[r2SCAN] Li3N (P6/mmm, #191), biaxially strained by +1% in the (0001) plane: ε_s = 10; vs measured: unstrained Li3N (P6/mmm): static permittivity = 6 (along c, infrared reflectivity)